Calculations on ordered Hf0.5Zr0.5S2 [Pmmn] with HSE06@PBE yield a calculated band-gap energy of 1.7 eV.
With PBE, we obtain for Ti3Ta3Al2C4 [P-3m1] (+1.6% biaxial strain in the (11-20) plane) a calculated band-gap energy of 0.0 eV.
Calculations on Hf2N2O [C2/c] (-3% biaxial strain in the (001) plane, other dimensions held) with HSE06 yield a calculated band-gap energy of 3.2 eV.
Experimentally, unstrained CoAl (Pm-3m) has a band gap of 0 eV (metallic, no gap). Calculations on CoAl [P213] (+1.5% biaxial strain in the (111) plane) with PBE yield a calculated band-gap energy of 0.0 eV.
As measured, Mg0.5Zn0.5O (alloy) has a band gap of 4.5 eV (film). With HSE06, we obtain for MgZnO2 [P3m1] a calculated band-gap energy of 3.4 eV.
Measurements on PbHfO3 (perovskite, Pbam) find a band gap of 3.4 eV (optical measurement). Calculations on cubic perovskite PbHfO3 (started as Pmmm) with r2SCAN yield a calculated band-gap energy of 2.8 eV.
With LDA, we obtain for TiMoSeS [P3m1] (+0.75% uniaxial strain along [11-20]) a calculated band-gap energy of 0.0 eV.
Calculations on CeNi2Ga2 [I4/mmm] with PBEsol yield a calculated band-gap energy of 0.0 eV.
With optB88-vdW, we obtain for PtSeTe [P-3m1] (P-3m1 order with 25% unlike pairs) a calculated band-gap energy of 0.0 eV.
With PBE+D3, we obtain for a sheet of BiSbTe3 (-0.75% biaxial strain in its plane) (remark: doubtful: the k-points may have missed a band edge, or a crossing of bands) a calculated band-gap energy of 0.8 eV.
With HSE06+D3(BJ)-ATM, we obtain for Cd6S4SeTe [P3m1] a calculated band-gap energy of 0.5 eV.
Measurements on unstrained SnO2 (P42/mnm) find a band gap of 3.5 eV (approximate). With revPBE+D3(BJ), we obtain for anatase-type SnO2 (+2.4% biaxial strain in the (001) plane, other dimensions held) a calculated band-gap energy of 1.2 eV.
With HSE06, we obtain for Cu3NbSe2S2 [Cmm2] (+1% biaxial strain in the (001) plane, other dimensions held) a calculated band-gap energy of 2.4 eV.
With HSE06@PBE, we obtain for BaCaZr2O6 [P4/mmm] a calculated band-gap energy of 5.1 eV.
When Bi2Te3 (R-3m) is measured, the band gap is 0.13 eV (298 K). Calculations on Bi2Te3 [R-3m] with HSE06@PBE yield a calculated band-gap energy of 0.5 eV.
With PBE0@PBE, we obtain for LiInHf2O6 [R3] (+1% uniaxial strain along [0001]) a calculated band-gap energy of 6.5 eV.
With rSCAN, we obtain for WTaC2 [P4/mmm] (on the lattice of NbTaC2) a calculated band-gap energy of 0.0 eV.
Calculations on Na4Au3 [Cmmm] (+1% biaxial strain in the (001) plane) with PBEsol yield a calculated band-gap energy of 0.0 eV.
With GW (G0W0 from PBEsol), we obtain for BeCdZnSe3 [P3m1] a calculated band-gap energy of 2.0 eV.
As measured, unstrained SnS0.25Se0.75 (alloy, Pnma) has a band gap of 0.99 eV (77 K). With rev-vdW-DF2, we obtain for ordered SnS0.25Se0.75 [Pm] (+2% uniaxial strain along [001], other dimensions held) a calculated band-gap energy of 0.7 eV.
Experimentally, NaBr (Fm-3m) at ambient pressure has a band gap of 7.1 eV. Calculations on rock-salt NaBr [Fm-3m] (at 2 GPa) with GW (G0W0 from PBE) yield a calculated band-gap energy of 6.6 eV.
With PBE, we obtain for LaFePtGe2 [I-4m2] a calculated band-gap energy of 0.0 eV.
With HSE06@PBE, we obtain for ZrGeSi2O8 [P2/m] a calculated band-gap energy of 3.4 eV.
With HSE06, we obtain for Y2ScInN4 [C2/m] a calculated band-gap energy of 2.0 eV.
With PBE, we obtain for PtSi2C2Sn [Imm2] (+2% uniaxial strain along [100], other dimensions held) a calculated band-gap energy of 0.0 eV.
In the lab, unstrained MgSnN2 (alloy, Fm-3m) shows a band gap of 2.3 eV. Calculations on MgSnN2 [P3m1] (on the lattice of MgGeN2) with HSE06+D3(BJ) yield a calculated band-gap energy of 1.5 eV.
With PBEsol, we obtain for Ge3Si3N8 [Imm2] (+3% biaxial strain in the (001) plane, other dimensions held) a calculated band-gap energy of 1.9 eV.
As measured, unstrained RbI (rocksalt, Fm-3m) has a band gap of 6.1 eV. Calculations on CsCl-type RbI [Pm-3m] (-2% biaxial strain in the (001) plane) with r2SCAN yield a calculated band-gap energy of 4.2 eV.
Calculations on LiS [P-62m] with PBE+D3 yield a calculated band-gap energy of 0.0 eV.
With PBE0@PBE, we obtain for Ga2AlP3 [P3m1] a calculated band-gap energy of 2.8 eV.
As measured, BAs (F-43m) has a band gap of 1.82 eV (cubic (zinc blende), single crystal, 300 K, UV-visible absorption). With LDA, we obtain for cubic BAs [F-43m] a calculated band-gap energy of 1.1 eV.
With optB88-vdW, we obtain for Mn2Fe3 [Fmmm] (-3.6% biaxial strain in the (001) plane) a calculated band-gap energy of 0.0 eV.